Computed values

* NiZnIn2 (P-3m1): PET-OMat-S (machine-learned potential) arithmetic mean of the Voigt and Reuss shear moduli 18.90 GPa, polycrystalline Young's modulus (Hill) 51.48 GPa, single-crystal elastic constant C11 90.05 GPa, single-crystal elastic constant C12 45.15 GPa, single-crystal elastic constant C13 40.80 GPa, single-crystal elastic constant C33 130.3 GPa
* CsRbSnF6 (P3m1): PET-MAD-S 1.6 (machine-learned potential) arithmetic mean of the Voigt and Reuss shear moduli 14.27 GPa, polycrystalline Young's modulus (Hill) 36.51 GPa, single-crystal elastic constant C11 48.79 GPa, single-crystal elastic constant C12 20.73 GPa, single-crystal elastic constant C13 16.37 GPa, single-crystal elastic constant C33 44.30 GPa
* InAlO3 (Cm): MACE-MPA-0+D3(BJ) (machine-learned potential) arithmetic mean of the Voigt and Reuss shear moduli 46.37 GPa, polycrystalline Young's modulus (Hill) 127.2 GPa, Poisson's ratio (Voigt–Reuss–Hill average) 0.372, polycrystalline longitudinal elastic wave velocity vl 6.444 km/s, transverse elastic wave velocity in the polycrystal 2.909 km/s, Debye temperature (elastic) 432.6 K
* cubic perovskite caesium copper trichloride: PET-OMat-S (machine-learned potential) arithmetic mean of the Voigt and Reuss shear moduli 18.39 GPa, polycrystalline Young's modulus (Hill) 47.20 GPa, single-crystal elastic constant C11 54.01 GPa, single-crystal elastic constant C12 27.37 GPa, single-crystal elastic constant C44 22.83 GPa, Poisson's ratio (Voigt–Reuss–Hill average) 0.283
* half-Heusler ScNiSb (F-43m): MACE-MPA-0 (machine-learned potential) arithmetic mean of the Voigt and Reuss shear moduli 66.50 GPa, polycrystalline Young's modulus (Hill) 168.3 GPa, single-crystal elastic constant C11 208.5 GPa, single-crystal elastic constant C12 75.07 GPa, single-crystal elastic constant C44 66.38 GPa, Poisson's ratio (Voigt–Reuss–Hill average) 0.265
* Cu2AlGaSe4 (P-3m1): SevenNet-0 (machine-learned potential) arithmetic mean of the Voigt and Reuss shear moduli 17.59 GPa, polycrystalline Young's modulus (Hill) 48.26 GPa, single-crystal elastic constant C11 75.10 GPa, single-crystal elastic constant C12 37.05 GPa, single-crystal elastic constant C13 46.39 GPa, single-crystal elastic constant C33 221.6 GPa
* cubic perovskite calcium metastannate: PET-OMAD-S (machine-learned potential) arithmetic mean of the Voigt and Reuss shear moduli 84.62 GPa, polycrystalline Young's modulus (Hill) 215.2 GPa, single-crystal elastic constant C11 313.0 GPa, single-crystal elastic constant C12 79.30 GPa, single-crystal elastic constant C44 68.03 GPa, Poisson's ratio (Voigt–Reuss–Hill average) 0.272 [experiment: CaSnO3 (Pnma): shear modulus 89.3 GPa (powder, ultrasonic interferometry)]
* W2IrNi (Pmm2): MACE-MPA-0 (machine-learned potential) arithmetic mean of the Voigt and Reuss shear moduli 117.8 GPa, polycrystalline Young's modulus (Hill) 313.6 GPa, Poisson's ratio (Voigt–Reuss–Hill average) 0.331, polycrystalline longitudinal elastic wave velocity vl 5.090 km/s, transverse elastic wave velocity in the polycrystal 2.558 km/s, Debye temperature (elastic) 352.2 K
* ZnSe (Fm-3m): SevenNet-l3i5 (machine-learned potential) arithmetic mean of the Voigt and Reuss shear moduli 31.71 GPa, polycrystalline Young's modulus (Hill) 82.67 GPa, single-crystal elastic constant C11 105.5 GPa, single-crystal elastic constant C12 52.47 GPa, single-crystal elastic constant C44 35.72 GPa [experiment: ZnSe (F-43m): shear modulus 28.9 GPa (polycrystal, ultrasonic pulse-echo overlap); ZnSe (zincblende, F-43m): Young's modulus 67 GPa]
* Zr2SiN4 (Fd-3m): MACE-MPA-0 (machine-learned potential) arithmetic mean of the Voigt and Reuss shear moduli 117.2 GPa, polycrystalline Young's modulus (Hill) 300.9 GPa, single-crystal elastic constant C11 379.7 GPa, single-crystal elastic constant C12 157.4 GPa, single-crystal elastic constant C44 121.4 GPa, Poisson's ratio (Voigt–Reuss–Hill average) 0.283
* BaCaZr2O6 (P4/mmm): GGA-PBEsol arithmetic mean of the Voigt and Reuss shear moduli 76.22 GPa, polycrystalline Young's modulus (Hill) 198.0 GPa, single-crystal elastic constant C11 334.0 GPa, single-crystal elastic constant C12 82.87 GPa, single-crystal elastic constant C13 76.15 GPa
* SbAl3PAs3 (Pm): PET-OMAD-S (machine-learned potential) arithmetic mean of the Voigt and Reuss shear moduli 27.07 GPa, polycrystalline Young's modulus (Hill) 69.45 GPa, Poisson's ratio (Voigt–Reuss–Hill average) 0.283, polycrystalline longitudinal elastic wave velocity vl 4.640 km/s, transverse elastic wave velocity in the polycrystal 2.554 km/s, Debye temperature (elastic) 298.3 K
* Al2SnO5 (Cmcm): rigid-ion Morse (force field) arithmetic mean of the Voigt and Reuss shear moduli 84.73 GPa, polycrystalline Young's modulus (Hill) 221.3 GPa, Poisson's ratio (Voigt–Reuss–Hill average) 0.306, polycrystalline longitudinal elastic wave velocity vl 7.895 km/s, transverse elastic wave velocity in the polycrystal 4.176 km/s, Debye temperature (elastic) 628.8 K
* KLaHf2S6 (P4/mmm): revPBE (remark: doubtful: the cell is unstable against strain in DFT) arithmetic mean of the Voigt and Reuss shear moduli 32.91 GPa, polycrystalline Young's modulus (Hill) 85.70 GPa, single-crystal elastic constant C11 137.0 GPa, single-crystal elastic constant C12 31.46 GPa, single-crystal elastic constant C13 38.97 GPa, single-crystal elastic constant C33 158.6 GPa
* thallium gallium ditelluride (TlGaTe2) (P4/mmm): MACE-MPA-0 (machine-learned potential) arithmetic mean of the Voigt and Reuss shear moduli 5.62 GPa, polycrystalline Young's modulus (Hill) 15.89 GPa, ω_max(Γ) of the simulation cell 81.95 cm-1
* ordered Mg0.75Zn0.25O (P4/mmm): PET-OMAD-S (machine-learned potential) arithmetic mean of the Voigt and Reuss shear moduli 113.1 GPa, polycrystalline Young's modulus (Hill) 278.2 GPa, single-crystal elastic constant C11 336.1 GPa, single-crystal elastic constant C12 61.60 GPa, single-crystal elastic constant C13 114.7 GPa, single-crystal elastic constant C33 290.9 GPa
* IrCoNiSi6 (I4mm): SevenNet-l3i5 (machine-learned potential) arithmetic mean of the Voigt and Reuss shear moduli 33.56 GPa, polycrystalline Young's modulus (Hill) 94.35 GPa, single-crystal elastic constant C11 209.2 GPa, single-crystal elastic constant C12 120.9 GPa, single-crystal elastic constant C13 162.6 GPa, single-crystal elastic constant C33 214.1 GPa
* GaSc2N3 (I4/mmm): r²SCAN arithmetic mean of the Voigt and Reuss shear moduli 146.5 GPa, polycrystalline Young's modulus (Hill) 356.9 GPa, single-crystal elastic constant C11 423.0 GPa, single-crystal elastic constant C12 61.60 GPa, single-crystal elastic constant C13 140.8 GPa
* CaSeO4 (Cmcm): GGA-PBEsol arithmetic mean of the Voigt and Reuss shear moduli 27.17 GPa, polycrystalline Young's modulus (Hill) 70.51 GPa, Poisson's ratio (Voigt–Reuss–Hill average) 0.298, polycrystalline longitudinal elastic wave velocity vl 5.083 km/s, transverse elastic wave velocity in the polycrystal 2.728 km/s
* α-quartz silicon(IV) oxide (P3_221): Tersoff (force field) arithmetic mean of the Voigt and Reuss shear moduli 33.51 GPa, polycrystalline Young's modulus (Hill) 87.04 GPa, ΔE relative to C2221 -25.22 meV atom⁻¹ [experiment: shear modulus 45 GPa (quartz), Young's modulus 76 GPa (quartz, single crystal, whisker, along whisker axis)]
* Ge2V3C3Sn2 (P3m1): MACE-MPA-0 (machine-learned potential) arithmetic mean of the Voigt and Reuss shear moduli 21.00 GPa, polycrystalline Young's modulus (Hill) 58.60 GPa, single-crystal elastic constant C11 117.0 GPa, single-crystal elastic constant C12 76.61 GPa, single-crystal elastic constant C13 78.31 GPa, single-crystal elastic constant C33 145.1 GPa
* CdSc2O4 (Fd-3m): MACE-MPA-0 (machine-learned potential) arithmetic mean of the Voigt and Reuss shear moduli 50.41 GPa, polycrystalline Young's modulus (Hill) 134.2 GPa, single-crystal elastic constant C11 171.4 GPa, single-crystal elastic constant C12 112.9 GPa, single-crystal elastic constant C44 72.58 GPa, Poisson's ratio (Voigt–Reuss–Hill average) 0.331
* rock-salt indium mononitride (Fm-3m): r²SCAN arithmetic mean of the Voigt and Reuss shear moduli 109.3 GPa, polycrystalline Young's modulus (Hill) 274.2 GPa, single-crystal elastic constant C11 293.1 GPa, single-crystal elastic constant C12 132.1 GPa, single-crystal elastic constant C44 134.2 GPa
* cubic rubidium germanium triiodide: PET-OMAD-S (machine-learned potential) arithmetic mean of the Voigt and Reuss shear moduli 12.05 GPa, polycrystalline Young's modulus (Hill) 30.03 GPa, single-crystal elastic constant C11 49.67 GPa, single-crystal elastic constant C12 4.74 GPa, single-crystal elastic constant C44 7.73 GPa, Poisson's ratio (Voigt–Reuss–Hill average) 0.246